- orthorhombic ZrTiPdSi₃ (Amm2, no. 38): PET-OMat-S (machine-learned potential) ΔHf -0.55 eV atom⁻¹
- trigonal PdNi₂ (P3̄m1, no. 164): PBEsol a 2.598 Å, c lattice constant 6.158 Å, theoretical density 10.33 g/cc, average nearest-neighbor distance ⟨dNN⟩ 2.475 Å
- rhombohedral AgIn (R3̄m, no. 166): LDA DOS within ~0.2 eV of EF 0.326 states/eV per atom, Fermi velocity averaged over the Fermi surface 12.12 10⁵ m/s
- trigonal ordered Zr₀.₅Ti₀.₅SSe (P3m1, no. 156), -3% equibiaxial strain in (0001): PBE+D3(BJ) a 3.453 Å, c lattice constant 11.72 Å, theoretical density 4.955 g/cc, average nearest-neighbor distance ⟨dNN⟩ 2.506 Å, minimum first-shell distance around Zr 2.507 Å, longest Zr–neighbour distance in the first coordination sphere 2.651 Å
- InAl5 (P2/m): PBE a 5.133 Å, b 2.979 Å, c lattice constant 7.203 Å, theoretical density 3.764 g/cc, average nearest-neighbor distance ⟨dNN⟩ 2.861 Å, lattice parameter β (conventional cell) 90.69 °
- ZrTi3Si4 (Pm), at 8 GPa: LDA atomic volume 14.3 Å3/atom
- NaLa2FeO6 (R-3): SevenNet-0 (machine-learned potential) atomic volume 12.9 Å3/atom
- rutile ZnF2 (P42/mnm): PBEsol minimum optical phonon frequency ω_min at the Γ point (imaginary modes negative) 56.40 1/cm, average high-frequency dielectric constant 2.572, directionally averaged long-wavelength refractive index 1.604, double refraction (ne − no) 0.032; vs measured: refractive index = 1.497 (rutile, single crystal)
- rhombohedral Mo₄Te₃ (R3̄m, no. 166), +1.6% equibiaxial strain in (0001): PBE a 3.360 Å, c lattice constant 44.20 Å, theoretical density 8.836 g/cc, average nearest-neighbor distance ⟨dNN⟩ 2.673 Å, minimum first-shell distance around Te 2.717 Å, longest Te–neighbour distance in the first coordination sphere 3.360 Å
- ZrMoS4 (P-6m2): LDA (remark: doubtful: it includes the strain energy of another functional's geometry) ΔHf -1.31 eV atom⁻¹
- cubic YMn₇O₁₂ (Im3̄, no. 204): r²SCAN largest local spin magnetic moment μ_spin 3.950 μB
- Co2ZrWO8 (Amm2): PET-OMat-S (machine-learned potential) (remark: not the ground state) atomic volume 13.7 Å3/atom
- orthorhombic W₂MoSi₆ (C222, no. 21), -1% equibiaxial strain in (001): PBEsol longest W–neighbour distance in the first coordination sphere 2.636 Å, lattice strain perpendicular to the (001) planes 0.657 %
- tetragonal ordered HgS₀.₇₅Te₀.₂₅ (I4̄2m, no. 121), atomic ordering with Fmm2 symmetry: Stillinger-Weber (force field) speed of sound (shear waves, polycrystal) 1.626 km s⁻¹, Debye characteristic temperature from elastic data 181.3 K
- Ga-I, -2.4% equibiaxial strain in (001): RPBE atomic volume 20.9 Å3/atom; vs measured: unstrained Ga (Cmce): volume = 19.59 Å³/atom (diffraction)
- Ag4WO4 (I4/mmm): MACE-MPA-0 (machine-learned potential) atomic volume 15.0 Å3/atom
- monoclinic NiCu₅ (C2/m, no. 12), +2% equibiaxial strain in (001): PBEsol DOS within ~0.2 eV of EF 0.421 states/eV per atom, E_strain 7.152 meV/atom
- hexagonal ordered Si₀.₅Ge₀.₅ (P6₃mc, no. 186), -1.5% equibiaxial strain in (0001): PET-OMat-S (machine-learned potential) minimum optical phonon frequency ω_min at the Γ point (imaginary modes negative) 54.72 1/cm
- trigonal ordered MoS₁.₅Se₀.₅ (P3m1, no. 156), under 1.5 GPa pressure: LDA calculated min. direct gap 1.292 eV
- orthorhombic HfNbSi₂ (Cmmm, no. 65): PBE calculated band gap Eg 0.00 eV
- Ca2HfSnO6 (P4/mmm): PBEsol ΔHf -2.78 eV atom⁻¹
- trigonal TiSi₅C₆ (P3m1, no. 156): LDA (remark: doubtful: it includes the strain energy of another functional's geometry) ΔHf -0.22 eV atom⁻¹
- beta-GeTe: PBEsol+SOC atomic volume 25.9 Å3/atom; vs measured: volume = 26.81 Å³/atom (diffraction)
- CoAu2Ag (C2/m), +0.8% uniaxial strain along [100]: revPBE DOS within ~0.2 eV of EF 0.930 states/eV per atom, Fermi velocity averaged over the Fermi surface 2.924 10⁵ m/s, degree of spin polarisation around EF -70.20 %, largest local spin magnetic moment μ_spin 1.806 μB